DFT results

* hexagonal CuCN (space group P6mm), fixed AuCN cell: HSE06+D3 theoretical Eg (direct) 3.519 eV
* Pb2GeSSe2 (space group I4mm), on the lattice of Pb2SnSSe2: DFT (r2SCAN) theoretical Eg (direct) 1.083 eV
* CaClI (space group C2/m), -1.5% uniaxial strain along [001]: r²SCAN+D3(BJ) theoretical Eg (direct) 4.603 eV
* tetragonal BiNbO4 (space group I4_1/a): hybrid DFT (HSE06) theoretical Eg (direct) 4.358 eV [lab value: BiNbO4 (P-1): optical gap 3.36 eV (at an unstated temperature, by diffuse reflectance, on a polycrystal)]
* Mg3ZnO4 (space group Pmm2), at 4 GPa: LC-ωPBE theoretical Eg (direct) 10.11 eV
* MgCdHg2Se4 (space group I-42m): DFT (PBEsol) theoretical Eg (direct) 0.181 eV
* monoclinic MgCd5S6 (space group Cm), (010)-plane biaxial strain: -3.6%: DD-RSH-CAM theoretical Eg (direct) 2.958 eV
* trigonal BaLuO6Br (space group P312), fixed BaLuO6I cell: WC theoretical Eg (direct) 0.536 eV
* Cd2HgSeTe2 (space group Cm), +2.25% shear strain between [001] and [010]: DSH theoretical Eg (direct) 1.015 eV
* fergusonite LaNbO4 (space group C2/c), (010)-plane biaxial strain: -1%: optB88-vdW theoretical Eg (direct) 3.877 eV [lab value: LaNbO4 (C2/c): optical gap 4.35 eV (from a fit that allows for excitons, at an unstated temperature, by diffuse reflectance, on a powder)]
* Mg2C3 (space group C2/m), +3% biaxial strain in the (100) plane, other dimensions held: TASK theoretical Eg (direct) 2.798 eV
* trigonal Al2PSb (space group P3m1), (0001)-plane biaxial strain: +1%: SCAN0 theoretical Eg (direct) 1.778 eV, elastic strain energy 2.418 meV/atom, average in-plane stress (tensile positive) 1.598 GPa
* Li7TaO6 (space group R3), +1.2% uniaxial strain along [0001]: DFT (PBEsol) theoretical Eg (direct) 4.702 eV
* AlN (space group Fm-3m), at 10 GPa: r²SCANh theoretical Eg (direct) 7.915 eV [lab value: AlN (F-43m): smallest direct gap 5.93 eV (film, spectroscopic ellipsometry)]
* hexagonal YSeF (space group P-6m2): DD-RSH-CAM theoretical Eg (direct) 2.646 eV
* orthorhombic SrAgO2 (space group Cmmm): HSE12 (remark: doubtful) theoretical Eg (direct) 0.787 eV
* LiMgZrAu (space group F-43m): r²SCANh theoretical Eg (direct) 0.827 eV
* cubic BN (space group F-43m): TASK theoretical Eg (direct) 10.41 eV [lab value: BN (hexagonal (layered), P63/mmc): smallest direct gap 6.42 eV (film, 300 K, photocurrent excitation spectroscopy)]
* tetragonal Sr2Cu2ZnO2S2 (space group I4/mmm): hybrid DFT (HSE06) theoretical Eg (direct) 2.422 eV
* orthorhombic Al2SSe2 (space group Imm2), fixed Ga2SSe2 cell: DFT (r2SCAN) theoretical Eg (direct) 2.733 eV
* orthorhombic Cd2Mg2S3Se (space group Pmm2): hybrid DFT (HSE06) theoretical Eg (direct) 2.797 eV
* trigonal BaSbAsO6 (space group P312), under an applied pressure of 4 GPa: TPSS theoretical Eg (direct) 3.572 eV
* monoclinic Cu2SiS3: hybrid DFT (HSE06) theoretical Eg (direct) 2.468 eV [lab value: band gap 2.56 eV (powder)]
* tetragonal CdHg2SnTe4 (space group I-4), fixed CdHg2ZnTe4 cell: hybrid DFT (HSE06) theoretical Eg (direct) 1.580 eV
* orthorhombic AcLuS3 (space group Cmcm): DFT (PBEsol) theoretical Eg (direct) 1.195 eV
* trigonal Na2ThP2 (space group P-3m1): mTASK theoretical Eg (direct) 2.688 eV
* orthorhombic Cd2Be2S3Se (space group Amm2), under an applied pressure of 5 GPa: hybrid DFT (HSE06) theoretical Eg (direct) 2.666 eV
* rhombohedral B2NP (space group R3m), (10-10)-plane biaxial strain: +4.5%: GW (G0W0@HSE06) theoretical Eg (direct) 1.934 eV
* monoclinic KAgTl2O2 (space group Cm): hybrid DFT (HSE06) theoretical Eg (direct) 1.514 eV, hole eff. mass (directional harmonic avg.) 0.865 m0
* PdCaF6 (space group R-3): optB88-vdW theoretical Eg (direct) 1.980 eV
* wurtzite InN: HSE12s theoretical Eg (direct) 0.820 eV [lab value: band gap 0.7 eV (approximate)]
* monoclinic Ac2YTl3Te6 (space group C2/m), (010)-plane biaxial strain: -1%: hybrid DFT (HSE06) theoretical Eg (direct) 2.089 eV, elastic strain energy 1.360 meV/atom, average in-plane stress (tensile positive) -0.572 GPa